DFT results

TiGeSi2N4O2 (P1); DFT (PBEsol); volume 13.3 Å³ per atom
As1 Cd2 Cl1 (P3m1, No. 156), -2.4% (0001) biaxial strain; PET-OMAD-S+D3(BJ) (machine-learned potential); volume 27.0 Å³ per atom
Hf1 N2 Nb1 (P4/mmm, No. 123); DFT (PBEsol); volume 10.9 Å³ per atom
ordered WSe₀.₂₅Te₁.₇₅ (Pm, No. 6), +3% (001) biaxial strain; DFT-LDA; volume 24.6 Å³ per atom
B1 HfC; DFT (PBE); volume 12.6 Å³ per atom
ordered Ge₁.₅Si₁.₅N₄ (Pm, No. 6), -0.8% (010) biaxial strain; DFT (PBEsol); volume 11.3 Å³ per atom
wurtzite CuH; DFT (PBEsol); volume 7.7 Å³ per atom; vs lab value: volume = 8.36 Å³/atom (diffraction)
HgZnGaP2 (P2/m); DFT-LDA; volume 17.8 Å³ per atom
Au1 Na1 Te1 (P6₃/mmc, No. 194), uniaxial strain ε = +1% along [0001]; PBE+D3(BJ); volume 25.4 Å³ per atom; vs lab value: unstrained Au1 Na1 Te1 (P63/mmc): volume = 25.54 Å³/atom (diffraction)
As5 In6 N1 (P31m, No. 157), +1.2% (0001) biaxial strain; r2SCAN meta-GGA; volume 26.3 Å³ per atom
Ga2 Li1 Mg1 (P2/m, No. 10); DFT (PBEsol); volume 16.8 Å³ per atom
ordered ZnSe₀.₅Te₀.₅ (P3m1, No. 156), +0.75% (11-20) biaxial strain; PET-OMat-S (machine-learned potential); volume 26.9 Å³ per atom
ordered Hf₀.₅Ti₀.₅SiO₄ (P2, No. 3); r2SCAN meta-GGA; volume 10.5 Å³ per atom
shandite Ni₃Pb₂S₂, -1.5% (0001) biaxial strain; r2SCAN meta-GGA; volume 17.5 Å³ per atom; vs lab value: unstrained Ni3Pb2S2 (R-3m): volume = 17.51 Å³/atom (diffraction)
ordered Si₀.₅Ge₀.₅ (P3m1, No. 156); GFN1-xTB (tight binding); volume 23.1 Å³ per atom
In1 Te1 (C2/m, No. 12), -4.5% (001) biaxial strain; PBE+D3(BJ); volume 31.1 Å³ per atom; vs lab value: unstrained In1 Te1 (Fm-3m): volume = 29.22 Å³/atom (diffraction)
Ba1 O4 Ru1 Sr1 (I4mm, No. 107); PET-MAD-S 1.6 (machine-learned potential); volume 14.4 Å³ per atom
B1 Ba3 O3 P1 (P6₃/mmc, No. 194), +1% (0001) biaxial strain; r2SCAN meta-GGA; volume 22.7 Å³ per atom; vs lab value: unstrained B1 Ba3 O3 P1 (P63/mmc): volume = 22.13 Å³/atom (diffraction)
N3 Sc2 Y1 (I4/mmm, No. 139), +1.6% (001) biaxial strain; DFT (PBEsol); volume 12.6 Å³ per atom
Ge1 Ir2 Mg1 (Fm-3m, No. 225); DFT (PBEsol); volume 14.1 Å³ per atom
F2 V1 (P4₂/mnm, No. 136), +1% (001) biaxial strain; DFT (PBEsol); volume 12.3 Å³ per atom; vs lab value: unstrained F2 V1 (P42/mnm): volume = 12.44 Å³/atom (diffraction)
cristobalite-type BAsO4 (I-4), -0.75% biaxial strain in the (110) plane; PET-OMat-S (machine-learned potential); volume 11.9 Å³ per atom; vs lab value: unstrained BAsO4 (I-4): volume = 11.26 Å³/atom (diffraction)
ordered MgSi₀.₇₅Ge₀.₂₅N₂ (P1, No. 1); SevenNet-0+D3(BJ) (machine-learned potential); volume 10.9 Å³ per atom
S1 Sn3 Te2 (P3m1, No. 156), P3m1 ordered phase, 33% dissimilar pairs; DFT (PBE); volume 30.0 Å³ per atom